{"compound": "BaSrNBr", "space_group": "No. 160", "method": "PBEsol", "static dielectric constant": 19.4}
{"compound": "RbInS2", "space_group": "I-42d", "system": "at 4.5 GPa", "experiment": "RbInS2 (C2/c) at ambient pressure: volume 29.33 Å³/atom (diffraction)", "method": "PBEsol", "volume [Å³ per atom]": 25.4}
{"compound": "mercury(II) telluride", "space_group": "No. 194", "method": "PBEsol", "remark": "doubtful: it relaxed to a cell whose proportions differ from the given one's by over 8%", "density of states within about 0.2 eV of the Fermi level [states/eV per atom]": 0.347, "mean Fermi velocity [10⁵ m/s]": 3.234, "energy relative to the P3121 structure [meV/atom]": 103.8}
{"compound": "Pb3SnSeTe3", "space_group": "No. 123", "system": "-0.5% uniaxial strain along [110]", "method": "LDA", "volume [Å³ per atom]": 30.3}
{"compound": "PbHfO2S", "space_group": "No. 123", "method": "PBE", "lattice constant a [Å]": 4.128, "lattice constant c [Å]": 5.200, "density [g/cm³]": 8.430, "mean distance to the nearest neighbour [Å]": 2.342, "shortest distance from S to its first shell of neighbours [Å]": 2.600, "longest distance from S to its first shell of neighbours [Å]": 2.919}
{"compound": "BaSrHfTiO6", "space_group": "No. 25", "method": "HSE06", "calculated band gap [eV]": 4.06}
{"compound": "B2 AgMg", "space_group": "Pm-3m", "experiment": "volume 18.16 Å³/atom (diffraction)", "method": "r2SCAN", "volume [Å³ per atom]": 18.0}
{"compound": "Nb2S5", "space_group": "Pmmn", "method": "SevenNet-0 (machine-learned potential)", "volume [Å³ per atom]": 26.3}
{"compound": "vanadium aluminium carbide MAX phase", "space_group": "No. 194", "method": "PBE", "density of states within about 0.2 eV of the Fermi level [states/eV per atom]": 0.574}
{"compound": "cubic strontium zirconium trioxide", "system": "at 5 GPa, started as Pmmm", "method": "PBE", "calculated smallest direct gap [eV]": 3.666}
{"compound": "Sn5O6", "space_group": "P21/c", "method": "PBEsol", "calculated band gap [eV]": 1.67}
{"compound": "GeSi5", "space_group": "No. 51", "method": "PBE", "remark": "doubtful", "electron effective mass [electron masses]": 0.27}
{"compound": "Ni2OS", "space_group": "No. 187", "system": "at 10 GPa", "method": "r2SCAN", "density of states within about 0.2 eV of the Fermi level [states/eV per atom]": 0.489}
{"compound": "fcc platinum", "experiment": "C44 77 GPa (extrapolated to 0 K)", "method": "PBE", "elastic constant C44 [GPa]": 60.57}
{"compound": "rutile HfO2", "space_group": "P42/mnm", "system": "+2% uniaxial strain along [110]", "method": "CHGNet 0.3.0 (machine-learned potential)", "energy relative to the unstrained cell [meV/atom]": 5.164, "uniaxial stress, positive in tension [GPa]": 6.462}
{"compound": "alpha2-Ti3Ga", "system": "-0.75% uniaxial strain along [11-20]", "experiment": "unstrained Ti3Ga (P63/mmc): volume 16.54 Å³/atom (diffraction)", "method": "r2SCAN", "volume [Å³ per atom]": 16.1}
{"compound": "Sc2CS", "space_group": "No. 156", "system": "-2.25% biaxial strain in the (0001) plane", "method": "PBE", "lattice constant a [Å]": 3.717, "lattice constant c [Å]": 6.543, "density [g/cm³]": 2.842, "mean distance to the nearest neighbour [Å]": 2.201, "shortest distance from C to its first shell of neighbours [Å]": 2.052, "longest distance from C to its first shell of neighbours [Å]": 2.230}
{"compound": "RuCoB2", "space_group": "P21/m", "method": "PBEsol", "mean distance from the Ru site to its 7 nearest neighbours [Å]": 2.212}
{"compound": "SnZnTe2", "space_group": "R-3m", "system": "at 4 GPa", "method": "PBEsol+D3(BJ)", "density of states within about 0.2 eV of the Fermi level [states/eV per atom]": 0.322, "mean Fermi velocity [10⁵ m/s]": 8.844}
{"compound": "CaMg4Ta", "space_group": "P-6m2", "method": "PBEsol", "remark": "doubtful: it includes the strain energy of another functional's geometry", "formation energy [eV per atom]": 0.30}
{"compound": "K4CdP2", "space_group": "No. 166", "system": "+1% uniaxial strain along [0001]", "method": "MACE-MPA-0 (machine-learned potential)", "volume [Å³ per atom]": 36.1}
{"compound": "Li6CdTl5", "space_group": "No. 156", "method": "PBEsol", "volume [Å³ per atom]": 20.1}
{"compound": "tetragonal lead(II) titanate", "experiment": "volume 12.68 Å³/atom (298 K, diffraction)", "method": "SCAN", "volume [Å³ per atom]": 13.1}
{"compound": "InGaB2N4", "space_group": "No. 6", "method": "PBEsol", "volume [Å³ per atom]": 10.5}